First-principles data

[r²SCAN+rVV10] Ti2Ni3Si4 [Cmce]: DOS within ~0.4 eV of EF = 0.435 states/eV per atom
[r²SCAN+SOC] HfPtSi [P21/m]: DOS within ~0.4 eV of EF = 0.252 states/eV per atom
[PBEsol] Y8C4Bi [C2/m], neutral Y self-interstitial (Y(i)), 26-atom host supercell: DOS within ~0.4 eV of EF = 0.768 states/eV per atom
[rMS-RPBEl] RhSb3S8 [R-3m]: DOS within ~0.4 eV of EF = 0.412 states/eV per atom
[r²SCAN+rVV10] AlB2-type CrB2 [P6/mmm]: DOS within ~0.4 eV of EF = 0.397 states/eV per atom, electron spin polarization in an energy window around EF = 63.19 %, max. atomic spin moment ms = 2.048 μB; vs experiment: ordered moment 0.5 μB (hexagonal C32 (AlB2-type), single crystal, for Cr, neutron scattering)
[optB88-vdW] AgTlVF6 [F-43m], neutral Tl-site vacancy (v(Tl)), 36-atom host supercell: DOS within ~0.4 eV of EF = 0.486 states/eV per atom, electron spin polarization in an energy window around EF = 96.61 %, net spin magnetisation per cell = 3 μB, max. atomic spin moment ms = 0.733 μB
[PBEsol] ScZnVO4 [Imma]: DOS within ~0.4 eV of EF = 0.346 states/eV per atom, electron spin polarization in an energy window around EF = 92.94 %, max. atomic spin moment ms = 1.526 μB
[r²SCAN] NiAgAl3 [I4mm], In on the Al site (InAl) (next to 4 Ag and 8 Al), substituted fraction x = 1/15: DOS within ~0.4 eV of EF = 0.392 states/eV per atom